First-principles data

compound; symmetry; system; experimental value; theory; result
CuGaSSe; No. 156; -0.5% isotropic strain within the (11-20) plane; -; PBE; "average DOS within approximately ±0.2 eV of the Fermi level 0.258 states/eV per atom; Fermi-surface average of v_F 2.395 10⁵ m/s; strain energy E_s 0.349 meV atom⁻¹; average in-plane normal stress (+ tensile, − compressive) -0.480 GPa"
face-centered cubic scandium; -; -; Sc (P63/mmc): shear modulus = 28.8 GPa (296 K, low reliability), Young's modulus = 74.4 GPa (CRC handbook value); PBEsol; "average DOS within approximately ±0.2 eV of the Fermi level 1.840 states/eV per atom; Fermi-surface average of v_F 2.701 10⁵ m/s; modulus of rigidity (Hill average) 25.14 GPa; VRH Young's modulus 65.31 GPa; C11 74.27 GPa; C12 44.09 GPa"
Ti3Sb; Pm-3n; -; -; PBEsol; average DOS within approximately ±0.2 eV of the Fermi level 1.709 states/eV per atom
Ag6AlPb; Pmm2; -; -; PBE; average DOS within approximately ±0.2 eV of the Fermi level 0.275 states/eV per atom
Mg3B5C; No. 38; -; -; revPBE; average DOS within approximately ±0.2 eV of the Fermi level 0.152 states/eV per atom
SrCaW2O6; No. 123; -; -; PBE; average DOS within approximately ±0.2 eV of the Fermi level 0.306 states/eV per atom
La3Zr3In2C2; No. 115; -; -; r2SCAN; average DOS within approximately ±0.2 eV of the Fermi level 0.522 states/eV per atom
Cu3GaO3; No. 155; -; -; MS2; average DOS within approximately ±0.2 eV of the Fermi level 0.743 states/eV per atom